Calculated properties

When Mo2CrN3 in P-6m2 is calculated with r²SCAN, the energy of formation is -0.4 eV per atom.
We ran PBE on Pb2SSe in R-3m (uniaxial ε_[0001] = +4.5%, ε_⊥ = 0) and found that its mean distance to the nearest neighbour is 3.079 Å, its shortest distance from Pb to its first shell of neighbours is 3.059 Å and its longest distance from Pb to its first shell of neighbours is 3.138 Å.
When nickel diarsenide in C2/c (ε_[001] = +1%, uniaxial) is calculated with PBEsol, the lowest optical phonon at the zone centre (negative if imaginary) is 37.86 cm⁻¹.
We ran PBEsol on Ti4AlSiC2 in Pm (at 5 GPa) and found that its volume is 13 Å³ per atom.
We ran PBEsol on an isolated sheet of MoWO6 (remark: doubtful) and found that its ionization potential is 8.2 eV.
When Al8Cu3Pt in C222 (-1% equibiaxial strain in (100)) is calculated with PET-OMAD-S (machine-learned potential), the volume is 15 Å³ per atom.
We ran PBE on yttrium phosphide in P63/mmc and found that its density of states within about 0.2 eV of the Fermi level is 0.037 states/eV per atom, its shear modulus (Hill average) is 20.38 GPa, its Young's modulus (Hill average) is 55.51 GPa, its energy relative to the rocksalt structure is 250.2 meV/atom and its Poisson's ratio (Hill average) is 0.362.
When B2 MnNi (external pressure of 8 GPa) is calculated with r²SCAN, the volume is 12 Å³ per atom. As measured, MnNi (Pm-3m) at ambient pressure has a volume of 13.23 Å³/atom (diffraction).